DFT results

Within PET-OMat-S (machine-learned potential), an ultrathin sheet of CoCuSeTe is found to have a formation energy per atom of 0.0 eV/atom. AlLaGe [P-6m2] was studied in DFT (PBEsol), where its average electron speed at the Fermi level equals 3.654 10⁵ m/s. Within r2SCAN+D3(BJ), orthorhombic SiSe2 [Ibam] (biaxially strained by +1% in the (100) plane, cell otherwise fixed) is found to have an effective mass of electrons of 0.70 m_e. Within DFT (r2SCAN), NiCrSe2 [P-3m1] is found to have a magnetization M of 0.5 Bohr magnetons per atom. AlGaO3 [R-3] (under uniaxial strain of +1.2% in the [0001] direction) was studied in DFT (PBE), where its unit-cell parameter a equals 4.923 Å, its cell parameter along the c axis equals 13.57 Å, its D_calc equals 5.062 g cm⁻³, its ⟨d_NN⟩ equals 1.903 Å, its shortest bond length from Ga to its first coordination sphere equals 1.938 Å and its maximum first-shell Ga–neighbour separation r_max equals 2.138 Å. Within r2SCAN+SOC, Sn3Si5 [Pmm2] is found to have a volume per atom of 25 Å³ per atom. Within DFT (PBEsol), C40 VSi2 [P6222] is found to have a volume per atom of 13 Å³ per atom. Experiment gives VSi2 (P6222) a volume of 12.82 Å³/atom (diffraction). Within rigid-ion Morse (force field), ZnMg2O3 [P-3m1] (biaxial ε_∥ = +1%, (0001) plane) is found to have a lowest zone-center optical phonon frequency (negative if imaginary) of 152.2 1/cm. ZrHfO4 [Cmmm] was studied in DFT (PBE) (remark: doubtful: it includes the strain energy of another functional's geometry), where its formation energy per atom equals -3.5 eV/atom. PdAg3Cu2Sn2 [Pm] was studied in PET-MAD-S 1.6 (machine-learned potential), where its Hill-averaged shear modulus G_H equals 22.78 GPa and its aggregate Young's modulus Y (VRH) equals 63.17 GPa. Within DFT (PBEsol), HfGeO4 [P-4m2] is found to have a volume per atom of 10 Å³ per atom. Experimentally, HfGeO4 (I41/a) has a volume of 10.34 Å³/atom (diffraction). Within DFT (PBEsol), GdLaB12 [Fm-3m] (ε = +2% along [110], all other strain components zero) is found to have a ⟨d_NN⟩ of 1.847 Å, a shortest bond length from B to its first coordination sphere of 1.639 Å and a maximum first-shell B–neighbour separation r_max of 1.767 Å. Nb2TaPbO6 [Amm2] was studied in SevenNet-l3i5 (machine-learned potential), where its lowest zone-center optical phonon frequency (negative if imaginary) equals -54.27 1/cm. zinc-blende ZnS [F-43m] (+2% uniaxial strain along [111]) was studied in DFT (PBEsol), where its static k value equals 9. In the lab, unstrained ZnS (F-43m) shows a static permittivity of 8.9 (300 K, oscillator fit to infrared reflectivity). Within DFT-LDA, CuNaTe [P4/nmm] is found to have a volume per atom of 21 Å³ per atom. When CuNaTe (P4/nmm) is measured, the volume is 22.73 Å³/atom (diffraction). InZnSiN3 [Cc] (-1.2% biaxial strain in the (001) plane) was studied in DFT (r2SCAN), where its maximum first-shell In–neighbour separation r_max equals 2.175 Å and its strain perpendicular to the (001) plane equals 0.757 %. Within DFT (PBE), SnHf2Ba3O9 [Pmmm] (lattice parameters set to Ba3Ti2SnO9 values) (remark: doubtful) is found to have an orientationally averaged effective hole mass (harmonic average) of 1.112 m_e. An ultrathin sheet of PbSe was studied in DFT (PBE), where its ⟨d_NN⟩ equals 2.816 Å, its out-of-plane distance between the outermost atoms equals 1.550 Å, its unit-cell parameter a equals 4.071 Å and its average of the 3 shortest interatomic distances from the Pb site equals 2.816 Å. Within PET-OMAD-S (machine-learned potential), Li3KH8N4 [I-4] is found to have a C44 of 1.49 GPa and a Hill-averaged Poisson ratio of 0.339. 8H-SiC [P63mc] (started as P63mc) was studied in EDIP (force field), where its C44 equals 142.2 GPa, its Hill-averaged Poisson ratio equals 0.225, its Vickers hardness H_V from an empirical formula equals 22.98 GPa, its polycrystalline longitudinal elastic wave velocity v_l equals 11.56 km/s, its isotropic aggregate V_S equals 6.887 km/s and its Debye temperature from elastic wave velocities equals 1041 K. As measured, SiC (3C, F-43m) has a Debye temperature of 1200 K (300 K). As measured, SiC (6H, P63mc) has a Poisson's ratio of 0.17. As measured, SiC (phase not stated) has a Knoop hardness of 2600 kgf/mm² (500 g load), a longitudinal speed of sound of 12200 m/s (ceramic, density 3.1 g/cm3, acoustic microscopy pulse echo) and a transverse speed of sound of 7640 m/s (ceramic, density 3.1 g/cm3, acoustic microscopy pulse echo). Within DFT-LDA, GaCuRbN2 [P-4m2] is found to have an electronic DOS in a window of about ±0.2 eV centered on the Fermi energy of 0.266 states/eV per atom, a DOS spin polarization near E_F of -7.77 % and a highest spin moment of any atom of 0.365 Bohr magnetons. Within DFT (PBE), Sn4PbSe5 [I4/mmm] (under uniaxial strain of -2.4% in the [100] direction) is found to have an energy relative to the unstrained structure of 2.688 meV/atom and a uniaxial stress (+ tensile, − compressive) of -1.177 GPa. Within HSE06+D3(BJ)-ATM, Ga2Sc3N5 [I4/mmm] is found to have a theoretical minimum vertical band gap of 1.312 eV. Na2GeO3 [Cmc21] (+2.25% biaxial strain in the (001) plane, other dimensions held) was studied in DFT (PBE), where its effective mass of electrons equals 0.43 m_e. Within vdW-DF-cx, AuCu3-type In3Sc is found to have a volume per atom of 22 Å³ per atom. In experiments on it, the volume is 22.18 Å³/atom (diffraction). HfTiCN [R-3m] (ε = +2% along [11-20], all other strain components zero) was studied in DFT (PBEsol), where its ⟨d_NN⟩ equals 2.185 Å, its shortest bond length from C to its first coordination sphere equals 2.185 Å and its maximum first-shell C–neighbour separation r_max equals 2.243 Å. Zn2SnMgO4 [Cm] was studied in DFT (PBEsol), where its formation energy per atom equals -1.6 eV/atom. ZrSSe [P3m1] was studied in GW (G0W0 from PBE), where its theoretical minimum vertical band gap equals 1.524 eV. MnMgSi2O6 [C2/c] was studied in PBE+U, where its magnetization M equals 0.0 Bohr magnetons per atom. Within DFT (PBEsol), Li3Mn2La [P6/mmm] is found to have a unit-cell parameter a of 5.170 Å, a cell parameter along the c axis of 4.869 Å, a D_calc of 3.971 g cm⁻³, a ⟨d_NN⟩ of 2.742 Å, a shortest bond length from La to its first coordination sphere of 2.985 Å and a maximum first-shell La–neighbour separation r_max of 2.985 Å. Within DFT-LDA, elpasolite InKCs2F6 [Fm-3m] (under +3% shear between [110] and [001]) (remark: doubtful) is found to have an orientationally averaged effective hole mass (harmonic average) of 1.958 m_e. Mn [Im-3m] was studied in DFT (PBEsol), where its D_calc equals 8.789 g cm⁻³, its ⟨d_NN⟩ equals 2.380 Å, its unit-cell parameter a equals 2.748 Å and its average of the 8 shortest interatomic distances from the Mn site equals 2.380 Å. In experiments on Mn (alpha, I-43m), the density is 7.44 g/cm³ (293 K).